Computed values

crystal	space group	theory	result	expt.
La3Al2Ge2	Immm	r2SCAN	compression modulus 66 GPa	-
MgB4	Pnma	PBEsol	cell volume per atom 8.8 Å^3/atom	volume = 9.04 Å³/atom (diffraction)
ZrAs2	Pnma	r2SCAN	cell volume per atom 19.2 Å^3/atom	volume = 18.87 Å³/atom (diffraction)
Zr2Ga(312)	I4/mcm	r2SCAN	work function Φ 3.84 eV	-